Computed values

Ti2Cu2Rb3Cl13 (Pmm2), gap: HSE06, wavelength: 589, thickness: 500
functional: r2SCAN+rVV10 with independent particles and HSE06's gap, at long wavelengths
long-wave refractive index by independent particles: 2.20
long-wave birefringence by independent particles: 0.278

Zr2Cu (P-62m)
functional: DFT (r2SCAN)
volume: 19.3 Å³ per atom
lab value: Zr2Cu (I4/mmm): volume = 19.33 Å³/atom (diffraction)

NiCs3GeO5 (Cc)
functional: r2SCAN+U
theoretical least direct gap: 1.68 eV

Al4MgC4 (R-3m)
functional: hybrid DFT (HSE06)
energy of formation: 0.08 eV per atom

MnSr4O5 (Pmmm)
functional: DFT (PBE)
energy of formation: -2.48 eV per atom

LiFe5O8 (R-3m)
functional: r2SCAN+U
net moment: 0.36 μB per atom
lab value: Li0.5Fe2.5O4 (alloy, spinel): saturation moment per atom = 0.371 μB

Cr2MnC (Pnma)
functional: DFT (PBE)
density: 7.42 g/cm³
energy above competing phases: 7 meV/atom
cohesive energy: 5.09 eV/atom
states at Fermi level: 1.00 per eV per atom

HgK2IBr3 (P2_1)
functional: r2SCAN+rVV10
bulk modulus: 12 GPa